Q: What does GFN1-xTB (tight binding) give for AlGaP2 (space group P-4m2) (3 + 3 superlattice)?
A: The modulus of rigidity (Hill average) is 37.72 GPa, the E_Hill is 95.80 GPa, the isotropic Poisson ratio (VRH) is 0.270, the Vickers hardness predicted by an empirical model is 5.696 GPa, the polycrystalline longitudinal sound velocity is 6.314 km s⁻¹ and the transverse sound velocity v_t of the polycrystalline aggregate is 3.545 km s⁻¹.

Q: What does PET-MAD-S 1.6 (machine-learned potential) give for PdCuSn₂ (space group Pmma, No. 51)?
A: The modulus of rigidity (Hill average) is 21.39 GPa, the E_Hill is 59.46 GPa and the highest zone-center phonon frequency of the computed cell is 247.8 cm⁻¹.

Task: estimate the MACE-MPA-0 (machine-learned potential) result for YScAlInN4 (space group Cm) (1 + 1 superlattice).
Answer: modulus of rigidity (Hill average) 77.79 GPa, E_Hill 199.6 GPa, highest zone-center phonon frequency of the computed cell 591.7 cm⁻¹, isotropic Poisson ratio (VRH) 0.283, polycrystalline longitudinal sound velocity 6.805 km s⁻¹ and transverse sound velocity v_t of the polycrystalline aggregate 3.744 km s⁻¹

Task: estimate the Stillinger-Weber (force field) result for Hg₄Se₂TeS (space group P3m1, No. 156) (1/1 superlattice).
Answer: modulus of rigidity (Hill average) 17.23 GPa, E_Hill 46.45 GPa, C11 72.53 GPa, C12 39.93 GPa, C13 37.69 GPa and C33 82.22 GPa

Q: What does PBE give for zinc-blende AlP (space group F-43m)?
A: The modulus of rigidity (Hill average) is 47.12 GPa, the E_Hill is 118.8 GPa, the C11 is 125.7 GPa, the C12 is 61.27 GPa, the C44 is 60.82 GPa and the isotropic Poisson ratio (VRH) is 0.261.

Task: estimate the PET-OMAD-S (machine-learned potential) result for Ti₂Zr₂SiGe (space group Amm2, No. 38) (1/1 superlattice).
Answer: modulus of rigidity (Hill average) 65.01 GPa, E_Hill 164.9 GPa and highest zone-center phonon frequency of the computed cell 388.4 cm⁻¹

Q: What does PET-MAD-S 1.6 (machine-learned potential) give for Cd2Hg2S2TeSe (space group Pm) (1 + 1 superlattice)?
A: The modulus of rigidity (Hill average) is 13.53 GPa, the E_Hill is 37.13 GPa, the isotropic Poisson ratio (VRH) is 0.372, the polycrystalline longitudinal sound velocity is 3.213 km s⁻¹, the transverse sound velocity v_t of the polycrystalline aggregate is 1.450 km s⁻¹ and the θ_D from the mean sound velocity is 158.6 K.

Q: What does PET-MAD-S 1.6 (machine-learned potential) give for Ba₂Ag₂BiAs (space group P3̄m1, No. 164) (2/2 superlattice)?
A: The modulus of rigidity (Hill average) is 26.26 GPa, the E_Hill is 64.99 GPa, the isotropic Poisson ratio (VRH) is 0.237, the polycrystalline longitudinal sound velocity is 3.299 km s⁻¹, the transverse sound velocity v_t of the polycrystalline aggregate is 1.936 km s⁻¹ and the θ_D from the mean sound velocity is 204.3 K.

Task: estimate the GFN1-xTB (tight binding) result for Co2Ni2Si3Ge (space group Pm) (1 + 1 superlattice).
Answer: modulus of rigidity (Hill average) 52.65 GPa, E_Hill 138.5 GPa and highest zone-center phonon frequency of the computed cell 377.3 cm⁻¹

Q: What does SevenNet-0 (machine-learned potential) give for AlB2P2As (space group I-4m2)?
A: The modulus of rigidity (Hill average) is 42.12 GPa, the E_Hill is 111.6 GPa, the C11 is 170.6 GPa, the C12 is 52.55 GPa, the C13 is 87.88 GPa and the C33 is 160.5 GPa.

Q: What does PET-MAD-S 1.6 (machine-learned potential) give for YAgMg (space group P6₃/mmc, No. 194)?
A: The modulus of rigidity (Hill average) is 18.40 GPa, the E_Hill is 49.47 GPa, the highest zone-center phonon frequency of the computed cell is 257.2 cm⁻¹, the isotropic Poisson ratio (VRH) is 0.344, the polycrystalline longitudinal sound velocity is 3.829 km s⁻¹ and the transverse sound velocity v_t of the polycrystalline aggregate is 1.867 km s⁻¹.

Q: What does PET-OMat-S+D3(BJ) (machine-learned potential) give for CaH2 (space group Fm-3m)?
A: The modulus of rigidity (Hill average) is 38.17 GPa, the E_Hill is 91.77 GPa, the C11 is 105.7 GPa, the C12 is 24.13 GPa, the C44 is 36.54 GPa and the isotropic Poisson ratio (VRH) is 0.202.

Q: What does PET-OMat-S (machine-learned potential) give for MgZnSe₂ (space group Pca2₁, No. 29) (2/2 superlattice)?
A: The modulus of rigidity (Hill average) is 20.17 GPa, the E_Hill is 53.24 GPa, the isotropic Poisson ratio (VRH) is 0.320, the polycrystalline longitudinal sound velocity is 4.327 km s⁻¹, the transverse sound velocity v_t of the polycrystalline aggregate is 2.227 km s⁻¹ and the θ_D from the mean sound velocity is 253.0 K.

Q: What does r2SCAN+D3(BJ) give for RbCl (space group Pm3̄m, No. 221)?
A: The modulus of rigidity (Hill average) is 13.84 GPa, the E_Hill is 34.41 GPa, the C11 is 47.12 GPa, the C12 is 9.96 GPa, the C44 is 11.35 GPa and the isotropic Poisson ratio (VRH) is 0.243.
Experimentally, RbCl (Fm-3m) has a Poisson's ratio of 0.297 (isotropic average of measured elastic constants). Experimentally, RbCl (cubic, Fm-3m) has a Young's modulus of 21 GPa (polycrystal, 293 K). Experimentally, RbCl (rock salt, Fm-3m) has a shear modulus of 7.73 GPa (300 K, Hill average from single-crystal stiffnesses, ultrasonic pulse).

Task: estimate the PET-OMat-S (machine-learned potential) result for MnCoAs (space group F-43m).
Answer: modulus of rigidity (Hill average) 52.35 GPa, E_Hill 139.4 GPa, C11 196.2 GPa, C12 108.0 GPa, C44 58.71 GPa and highest zone-center phonon frequency of the computed cell 264.7 cm⁻¹

Task: estimate the SevenNet-l3i5 (machine-learned potential) result for MnCoPdNi (space group Pmmm, No. 47).
Answer: modulus of rigidity (Hill average) 64.77 GPa, E_Hill 168.1 GPa, highest zone-center phonon frequency of the computed cell 249.9 cm⁻¹, isotropic Poisson ratio (VRH) 0.298, polycrystalline longitudinal sound velocity 4.969 km s⁻¹ and transverse sound velocity v_t of the polycrystalline aggregate 2.666 km s⁻¹